Calculated properties

PtCuAl (space group P3m1)
functional: EAM (force field)
remark: doubtful: it relaxed to a cell whose proportions differ from the given one's by over 8%
volume: 14 Å³ per atom

YGa4AlN6 (space group P3m1)
functional: DFT-r2SCAN
electron effective mass: 0.20 electron masses

MgZnO2 (space group P3m1), -2.25% biaxial strain in the (0001) plane, other dimensions held
functional: WC
energy relative to the unstrained cell: 13.88 meV/atom
mean in-plane stress, positive in tension: -7.723 GPa

ordered Hf0.75Zr0.25O2 (space group P-42m)
functional: DFT-PBEsol
remark: without LO-TO splitting
highest zone-center phonon: 718 cm⁻¹

Cu2CdSnO4 (space group P-3m1), +3.6% biaxial strain parallel to (0001), zero out-of-plane strain
functional: DFT-PBEsol
remark: doubtful
density of states within about 0.2 eV of the Fermi level: 0.468 states/eV per atom
energy relative to the unstrained cell: 19.63 meV/atom

GaVCGe (space group R3m)
functional: revPBE
density of states within about 0.2 eV of the Fermi level: 0.676 states/eV per atom
mean Fermi velocity: 2.852 10⁵ m/s
spin polarisation near the Fermi level: 30.79 %
largest spin moment on one atom: 0.406 μB

GaS (space group R-3m), under biaxial strain of -2.4% in the (0001) plane
functional: PBE+D3(BJ)
hole mass (harmonic mean over directions): 0.415 m_e
energy relative to the unstrained cell: 11.33 meV/atom
mean in-plane stress, positive in tension: -3.445 GPa

Li2TiO3 (space group C2/m), ordered, space group C2/m, 39% unlike pairs
functional: DFT-PBE
density: 2.975 g/cm³
mean distance to the nearest neighbour: 1.901 Å
lattice constant a: 5.174 Å
lattice constant b: 9.224 Å
lattice constant c: 10.27 Å
β of the conventional cell: 90.18 °
experiment: Li2TiO3 (C2/c): density 3.42 g/cm³

Mg4CePtAg2 (space group R-3m), -1.5% uniaxial strain along [11-20]
functional: DFT-PBEsol
magnetic moment: 0.1 μB per atom

Fe3GaC (space group Pm-3m), no spin
functional: LDA+SOC
calculated band gap: 0.0 eV

Os2Si3 (space group P-4c2)
functional: DFT-PBEsol
volume: 14 Å³ per atom
experiment: volume 13.75 Å³/atom (diffraction)

ordered Mn3Sn0.5Ge0.5C (space group P4/mmm), under biaxial strain of -1.5% in the (001) plane
functional: DFT-PBEsol
magnetic moment: 0.6 μB per atom
experiment: unstrained Mn3Sn0.5Ge0.5C (alloy, Pm-3m): saturation moment per atom 0.144 μB (1.8 K, isothermal magnetization M(H))